Simulation summary

We ran PET-OMat-S (machine-learned potential) on HfCoSi$_2$ in Cmcm, No. 63 and found that its atomic volume is 14 A^3/atom.
When MgHgZnS$_3$ in Imm2, No. 44 is calculated with DFT (PBEsol), the atomic volume is 22 A^3/atom.
We ran MACE-MPA-0 (machine-learned potential) on CaYO$_4$ in Cm, No. 8 and found that its atomic volume is 14 A^3/atom.
When CaNiGa4 in Pmma is calculated with DFT (PBEsol), the atomic volume is 17 A^3/atom.
We ran rev-vdW-DF2 on Tl$_2$TaNbO$_2$Br$_8$ in P1, No. 1 and found that its atomic volume is 27 A^3/atom.
When MgCu2SiS2Se2 in Fmm2 is calculated with HSE12, the atomic volume is 20 A^3/atom.
When Cd$_2$Hg$_2$S$_3$Se in Pm, No. 6 is calculated with mBEEF, the atomic volume is 27 A^3/atom.
When Fr$_2$Cs$_2$CuBr$_3$ in Cmmm, No. 65 is calculated with MS1, the atomic volume is 52 A^3/atom.
We ran MACE-MPA-0+D3(BJ) (machine-learned potential) on SiBiTe$_3$ in P$\bar{3}$1m, No. 162 and found that its atomic volume is 32 A^3/atom.
We ran DFT (PBEsol) on Cs$_2$CdGeS$_4$ in I$\bar{4}$, No. 82 and found that its atomic volume is 30 A^3/atom.
When Pb4Ti2ZrSnO12 in Fmm2 is calculated with DFT (PBEsol), the atomic volume is 13 A^3/atom.
When Sr$_2$IrO$_4$ (distrontium iridium tetroxide) in I4/mmm, No. 139 is calculated with DFT (PBEsol) (remark: doubtful), the atomic volume is 14 A^3/atom. As measured, Sr2IrO4 (I41/acd) has a volume of 13.89 Å³/atom (diffraction).
When V6B3C in C2/m is calculated with DFT (PBEsol), the atomic volume is 10 A^3/atom.
When PbCd3Se2Te2 in Pmm2 is calculated with PET-OMat-S (machine-learned potential), the atomic volume is 36 A^3/atom.
When Lu2AuCu in Pmc21 is calculated with DFT (PBEsol), the atomic volume is 21 A^3/atom.
When Cu$_2$TiF$_6$ in P$\bar{3}$1m, No. 162 is calculated with DFT (r2SCAN), the atomic volume is 12 A^3/atom.
When gamma′-Pt$_3$Al is calculated with DFT (PBEsol), the atomic volume is 15 A^3/atom.
We ran SOGGA on SrAg$_2$GaSi in I4mm, No. 107 and found that its atomic volume is 20 A^3/atom.
When IrCu$_7$ in Pmmm, No. 47 is calculated with PET-MAD-S 1.6 (machine-learned potential), the atomic volume is 12 A^3/atom.
When TeSO$_4$ in Ima2, No. 46 is calculated with DFT (r2SCAN), the atomic volume is 15 A^3/atom.
We ran DFT (PBEsol) on Na$_2$LiMoO$_3$F$_3$ in R3, No. 146 and found that its atomic volume is 12 A^3/atom.
We ran SevenNet-l3i5 (machine-learned potential) on NdNi2GeSb in P4/nmm and found that its atomic volume is 18 A^3/atom.
We ran r²SCAN+D3(BJ) on TaTiVSnS$_8$ in P2/m, No. 10 and found that its atomic volume is 20 A^3/atom.
We ran DFT (PBEsol) on TaPd2 in Fmmm (remark: doubtful: it relaxed to a cell whose proportions differ from the given one's by over 8%) and found that its atomic volume is 16 A^3/atom. Experiment gives TaPd2 (Immm) a volume of 15.36 Å³/atom (diffraction).
When Ni$_3$PdSi$_4$ in I4mm, No. 107 is calculated with SevenNet-0 (machine-learned potential), the atomic volume is 12 A^3/atom.
We ran DFT (r2SCAN) on Ta11Ru in Immm and found that its atomic volume is 18 A^3/atom.
We ran r²SCAN+D3(BJ) on TaNbSnO$_6$ in C2, No. 5 and found that its atomic volume is 13 A^3/atom.
When Pd$_3$AgHg$_3$ in C2/m, No. 12 is calculated with PET-MAD-S 1.6 (machine-learned potential), the atomic volume is 18 A^3/atom.
We ran DFT (PBEsol) on Sc$_4$SnSe$_2$S in Imma, No. 74 and found that its atomic volume is 20 A^3/atom.
We ran DFT (r2SCAN) on FePt2Ni2 in R3m and found that its atomic volume is 13 A^3/atom.
We ran SevenNet-0+D3(BJ) (machine-learned potential) on orthorhombic lanthanum yttriate and found that its atomic volume is 15 A^3/atom.
When PtTeS$_4$ in P$\bar{1}$, No. 2 is calculated with r²SCAN+D3(BJ), the atomic volume is 22 A^3/atom.